Calculated properties

CdHg2ZnS4 (P3m1), Bi substituting for Cd, 1 in 4 by HSE => computed width of the largest electronic gap close to EF 1.075 eV, computed energy gap between occupied and unoccupied states 0.000 eV
Hf2FeCo4Ni2 (C2, No. 5) by MACE-MPA-0 (machine-learned potential) => speed of sound (shear waves, polycrystal) 2.422 km/s, ΘD (elastic) 343.8 K
Cs2BaSn2S4 (C2/m, No. 12), neutral Cs vacancy (V_Cs), 27 atoms per supercell, pure elements as reference by rev-vdW-DF2 (remark: doubtful: it includes the strain energy of another functional's geometry) => defect formation enthalpy ΔHf 2.53 eV
Ta4WRu3 (I4/mmm, No. 139), substitutional Nb impurity at the Ta site (Nb_Ta), sublattice concentration 1/16 by GGA-PBEsol => DOS near EF (about ±0.4 eV) 0.865 states/eV per atom
ZnS (P3m1), Fe substituting for Zn (site 1 of 8), 1 in 24 by HSE (remark: doubtful) => computed width of the largest electronic gap close to EF 3.210 eV [experiment: undoped ZnS (zincblende, F-43m): band gap = 3.8 eV (direct)]
AlGaTe5 (Cmc2_1, No. 36) by r2SCAN+rVV10 => crystallographic density Dx 5.335 g/cm3, mean nearest-neighbour (NN) spacing 2.669 angstrom, unit-cell parameter a 4.172 angstrom, length of lattice vector b 16.07 angstrom, c-axis length 13.64 angstrom, average distance between Ga and its 4 nearest neighbours 2.660 angstrom
TiSnS4 (P-3m1) by HSE06+D3(BJ) => computed width of the largest electronic gap close to EF 1.112 eV, computed energy gap between occupied and unoccupied states 1.112 eV
rock-salt zirconium mononitride, substitutional Cr impurity at the Zr site (Cr_Zr), doped with 6.25% chromium by GGA-PBEsol => DOS near EF (about ±0.4 eV) 0.360 states/eV per atom, spin polarization P close to the Fermi level 10.03 %, largest local magnetic moment (spin contribution) 2.205 μ_B
PtIn2 (Fm-3m), Hf substituting for Pt, 1 in 8 by PET-OMat-S (machine-learned potential) => ΔE_sub 3.14 eV
yttrium selenide fluoride (YSeF) (P4/nmm, No. 129) by r²SCAN => average volume per atom 17.7 Å³ per atom [experiment: YSeF (Pnma): volume = 21.28 Å³/atom (diffraction)]
Ti6RuCu5 (Cmm2), (010) surface, 19.6 Å film by HISS => work function Φ 4.23 eV
AgCuF6 (P312, No. 149) by N12 => largest local magnetic moment (spin contribution) 0.608 μ_B